DFT results

ordered Ge0.25Si0.75O2 (No. 5), -0.8% strain applied along the [010] axis; r2SCAN; a-axis lattice constant 7.065 Å; cell parameter along the b axis 6.995 Å; lattice parameter c 6.925 Å; density ρ 2.765 g/cm^3; average nearest-neighbor distance 1.626 Å; minimum first-shell distance around O 1.611 Å
Au5Sn (R32), -3% uniaxial strain along [1-100]; PBE; a-axis lattice constant 5.086 Å; lattice parameter c 14.76 Å; density ρ 16.24 g/cm^3; average nearest-neighbor distance 2.890 Å; minimum first-shell distance around Sn 2.899 Å; longest Sn–neighbour distance in the first coordination sphere 3.031 Å; vs measured: unstrained Au5Sn (ζ', hcp, R32): density 17.08 g/cm³; unstrained Au5Sn (R32): a = 5.092, c = 14.333 Å (diffraction)
AsBiMg3 (No. 67), under an applied pressure of 2 GPa; PBE; a-axis lattice constant 8.208 Å; cell parameter along the b axis 9.849 Å; lattice parameter c 6.425 Å; density ρ 4.563 g/cm^3; average nearest-neighbor distance 2.688 Å; minimum first-shell distance around Bi 2.921 Å
B4Fe3Ni (No. 8); PBE; a-axis lattice constant 5.765 Å; cell parameter along the b axis 5.972 Å; lattice parameter c 3.965 Å; density ρ 7.031 g/cm^3; average nearest-neighbor distance 1.964 Å; β angle of the conventional unit cell 111.2 °
SSb2 (No. 64), under an applied pressure of 4 GPa; PBEsol; a-axis lattice constant 3.728 Å; cell parameter along the b axis 13.47 Å; lattice parameter c 10.93 Å; density ρ 6.669 g/cm^3; average nearest-neighbor distance 2.649 Å; minimum first-shell distance around Sb 2.530 Å
Hf2S4Se2Zr, nanosheet, uniaxial strain of +3.2% parallel to the shortest primitive vector; r2SCAN; a-axis lattice constant 3.821 Å; cell parameter along the b axis 19.08 Å; average nearest-neighbor distance 2.568 Å; thickness excluding van der Waals radii 3.125 Å; minimum first-shell distance around S 2.527 Å; longest S–neighbour distance in the first coordination sphere 2.592 Å
Na2HCl (R-3m), +3% biaxial strain in the (0001) plane; PBEsol; a-axis lattice constant 3.834 Å; lattice parameter c 17.97 Å; density ρ 1.796 g/cm^3; average nearest-neighbor distance 2.631 Å; minimum first-shell distance around H 2.585 Å; longest H–neighbour distance in the first coordination sphere 2.585 Å
Al4PAs3 (Pmm2), +1% biaxial strain in the (001) plane; PBEsol; a-axis lattice constant 4.022 Å; cell parameter along the b axis 8.045 Å; lattice parameter c 5.560 Å; density ρ 3.357 g/cm^3; average nearest-neighbor distance 2.425 Å; minimum first-shell distance around As 2.458 Å
rhombohedral aluminum trifluoride; PBEsol; a-axis lattice constant 4.946 Å; lattice parameter c 12.51 Å; density ρ 3.157 g/cm^3; average nearest-neighbor distance 1.808 Å; minimum first-shell distance around Al 1.808 Å; longest Al–neighbour distance in the first coordination sphere 1.808 Å; vs measured: a = 4.92, c = 12.48 Å (D0_14), density 3.2 g/cm³
Y2Ni2O3S3 (P-4m2); PBEsol; a-axis lattice constant 3.641 Å; lattice parameter c 10.96 Å; density ρ 5.022 g/cm^3; average nearest-neighbor distance 2.143 Å
C6Ta5V (No. 164), +1.5% strain applied along the [11-20] axis; PBE; a-axis lattice constant 3.146 Å; lattice parameter c 15.22 Å; density ρ 12.96 g/cm^3; average nearest-neighbor distance 2.203 Å; minimum first-shell distance around C 2.150 Å; longest C–neighbour distance in the first coordination sphere 2.251 Å
ordered Sc0.5In0.5N (No. 166); PBEsol; a-axis lattice constant 3.252 Å; lattice parameter c 15.57 Å; density ρ 6.561 g/cm^3; average nearest-neighbor distance 2.264 Å; minimum first-shell distance around Sc 2.245 Å; longest Sc–neighbour distance in the first coordination sphere 2.245 Å
3C-SiC (F-43m), +0.5% biaxial strain in the (111) plane; PBEsol; a-axis lattice constant 4.372 Å; density ρ 3.187 g/cm^3; average nearest-neighbor distance 1.889 Å; minimum first-shell distance around C 1.889 Å; longest C–neighbour distance in the first coordination sphere 1.895 Å; out-of-plane strain normal to (111) -0.106 %; vs measured: unstrained SiC (beta, F-43m): density 3.15 g/cm³ (single crystal, whisker, from specific gravity); unstrained SiC (fcc, F-43m): a = 4.35 Å
Mn6P5Tb2 (No. 139); PBE; a-axis lattice constant 3.817 Å; lattice parameter c 25.26 Å
Sr3LaCoO6 (R-3c); PBE+U; a-axis lattice constant 9.815 Å; lattice parameter c 11.65 Å
Sc3AlN4 (I4/mmm); PBEsol; a-axis lattice constant 4.411 Å; lattice parameter c 8.704 Å; density ρ 4.273 g/cm^3; average nearest-neighbor distance 2.147 Å
delta-gallia, under an applied pressure of 20 GPa; PBE; a-axis lattice constant 9.136 Å; density ρ 6.531 g/cm^3; average nearest-neighbor distance 1.913 Å; minimum first-shell distance around O 1.907 Å; longest O–neighbour distance in the first coordination sphere 2.020 Å; relative volume change -8.630 %; vs measured: Ga2O3 (Ia-3): a = 9.255 Å (film, X-ray diffraction); Ga2O3 (α, R-3c) at ambient pressure: density 6.4 g/cm³
BiGaGeSe4 (No. 119), under an applied pressure of 1 GPa; PBE; a-axis lattice constant 5.684 Å; lattice parameter c 10.81 Å; density ρ 6.344 g/cm^3; average nearest-neighbor distance 2.726 Å; minimum first-shell distance around Ga 2.569 Å; longest Ga–neighbour distance in the first coordination sphere 2.847 Å
HfTiO4 (Pc), -1.5% biaxial strain in the (010) plane; PBEsol; a-axis lattice constant 4.768 Å; cell parameter along the b axis 5.351 Å; lattice parameter c 4.902 Å; density ρ 7.743 g/cm^3; average nearest-neighbor distance 1.905 Å; minimum first-shell distance around Ti 1.825 Å; vs measured: unstrained HfTiO4 (Pbcn): density 7.21 g/cm³
Sn4S7Te (P3m1), +3% biaxial strain in the (0001) plane; r²SCAN+D3(BJ); a-axis lattice constant 3.815 Å; lattice parameter c 23.73 Å; density ρ 4.590 g/cm^3; average nearest-neighbor distance 2.638 Å; minimum first-shell distance around Te 2.900 Å; longest Te–neighbour distance in the first coordination sphere 2.900 Å
NbO4Ti (No. 65), -2.25% strain applied along the [100] axis; PBEsol; a-axis lattice constant 6.471 Å; cell parameter along the b axis 6.740 Å; lattice parameter c 2.985 Å; density ρ 5.224 g/cm^3; average nearest-neighbor distance 1.968 Å; minimum first-shell distance around Nb 1.977 Å
C2SiTi (No. 156), -1.5% (11-20) biaxial strain; PBEsol; a-axis lattice constant 3.167 Å; lattice parameter c 20.73 Å; density ρ 3.640 g/cm^3; average nearest-neighbor distance 1.915 Å; minimum first-shell distance around Ti 1.957 Å; longest Ti–neighbour distance in the first coordination sphere 2.065 Å
cubic BZO (No. 221), +2% (111) biaxial strain; PBE; a-axis lattice constant 4.262 Å; density ρ 5.934 g/cm^3; average nearest-neighbor distance 2.301 Å; minimum first-shell distance around Zr 2.131 Å; longest Zr–neighbour distance in the first coordination sphere 2.131 Å; out-of-plane strain normal to (111) -1.319 %; vs measured: unstrained BaZrO3 (cubic perovskite, Pm-3m): density 6.23 g/cm³ (theoretical density); unstrained BaZrO3 (perovskite, Pm-3m): a = 4.17 Å
NbO4V (No. 7), -0.8% (001) biaxial strain; PBEsol; a-axis lattice constant 5.490 Å; cell parameter along the b axis 4.662 Å; lattice parameter c 5.569 Å; density ρ 5.360 g/cm^3; average nearest-neighbor distance 1.931 Å; minimum first-shell distance around Nb 1.921 Å
N8Si3Zr3 (No. 146), -2.4% (0001) biaxial strain; r2SCAN; a-axis lattice constant 9.020 Å; lattice parameter c 6.808 Å; density ρ 4.881 g/cm^3; average nearest-neighbor distance 1.796 Å; minimum first-shell distance around N 1.691 Å; longest N–neighbour distance in the first coordination sphere 1.972 Å
ordered Hf0.4Zr0.6C (No. 166), -1.5% strain applied along the [1-100] axis; PBEsol; a-axis lattice constant 3.250 Å; lattice parameter c 40.37 Å; density ρ 9.234 g/cm^3; average nearest-neighbor distance 2.300 Å; minimum first-shell distance around C 2.291 Å; longest C–neighbour distance in the first coordination sphere 2.332 Å
PtSi4Zr (No. 38), under an applied pressure of 3 GPa; PBEsol; a-axis lattice constant 4.115 Å; cell parameter along the b axis 3.529 Å; lattice parameter c 12.31 Å; density ρ 7.406 g/cm^3; average nearest-neighbor distance 2.603 Å; minimum first-shell distance around Zr 2.758 Å
GeSiO4 (P-3m1); r2SCAN; a-axis lattice constant 5.396 Å; lattice parameter c 8.915 Å; density ρ 2.433 g/cm^3; average nearest-neighbor distance 1.647 Å
Cd2Se3TeZn2 (No. 25); PBE; a-axis lattice constant 4.268 Å; cell parameter along the b axis 8.589 Å; lattice parameter c 6.106 Å; density ρ 5.343 g/cm^3; average nearest-neighbor distance 2.569 Å; minimum first-shell distance around Te 2.673 Å
Ge2Se3Sn (No. 8), +0.8% (001) biaxial strain; PBE; a-axis lattice constant 18.20 Å; cell parameter along the b axis 4.099 Å; lattice parameter c 4.203 Å; density ρ 5.408 g/cm^3; average nearest-neighbor distance 2.691 Å; minimum first-shell distance around Se 2.615 Å
As6Ca4Ga2Gd (No. 55); PBE+U; a-axis lattice constant 11.57 Å; cell parameter along the b axis 13.43 Å; lattice parameter c 4.095 Å
CaClMoS2 (No. 119); LDA; a-axis lattice constant 3.816 Å; lattice parameter c 15.56 Å; density ρ 3.454 g/cm^3; average nearest-neighbor distance 2.431 Å